Computed values

Task: estimate the DFT (PBE) result for a 2D form of WSSe (remark: doubtful).
Answer: work function φ 4.8 eV

Task: estimate the DFT-LDA result for ScAlN2 (P4/mmm).
Answer: E_f -1.8 eV atom⁻¹

Q: What does GW (G0W0@LDA) give for ordered In0.5Ga0.5P (P3m1, #156)?
A: The calculated minimum direct band gap is 1.281 eV.
In experiments on In0.5Ga0.5P (alloy, F-43m), the band gap is 1.9 eV (298 K, direct, random alloy (disordered Ga/In)).

Q: What does DFT (PBEsol) give for the zirconium molybdenum nitride ZrMoN2 (P-6m2, #187) (under an applied pressure of 5 GPa)?
A: The volume is 11 Å^3/atom.

Task: estimate the optB88-vdW result for the lutetium cadmium aluminum carbide LuCdAlC2 (P-4m2, #115) (remark: doubtful: it includes the strain energy of another functional's geometry).
Answer: E_f 0.4 eV atom⁻¹

Q: What does DFT (PBEsol) give for the indium gallium aluminum antimonide InGaAlSb3 (Cm, #8)?
A: The volume is 31 Å^3/atom.

Task: estimate the DFT (PBE) result for α-cristobalite silica (P4_32_12, #96) (uniaxially strained by +1% along [110]).
Answer: elastic strain energy 0.128 meV/atom and tension-positive uniaxial stress 0.557 GPa

Task: estimate the DFT (PBE) result for CrKAs2O7 (C2, #5) (-4.5% (001) biaxial strain) (remark: doubtful: the cells may differ in a second way, such as a distortion that only some of them made, so their differences needn't come from the stated change).
Answer: electron band mass 0.72 m_e

Task: estimate the PET-OMat-S+D3(BJ) (machine-learned potential) result for ordered MgS0.25Se0.25Te0.5 (Pm, #6).
Answer: frequency of the lowest Γ-point optical mode (negative values denote imaginary frequencies) 29.92 1/cm

Q: What does DFT (PBE) give for the indium gold antimonide InAu2Sb3 (P3m1, #156)?
A: The D(E) averaged from about 0.2 eV below to about 0.2 eV above EF is 0.554 states/eV per atom.

Q: What does DFT-LDA give for rock-salt LaTe (Fm-3m)?
A: The bulk elastic modulus is 67 GPa.
As measured, it has a bulk modulus of 55 GPa.

Q: What does PET-OMat-S (machine-learned potential) give for GaAl2P2As (Imm2)?
A: The volume is 22 Å^3/atom.